DFT results

According to PBE0@PBE, InPS4 (space group I-4) ([001] axis strained uniaxially by -3%) has a calculated energy band gap of 4.1 eV. When unstrained InPS4 (I-4) is measured, the band gap is 3.44 eV.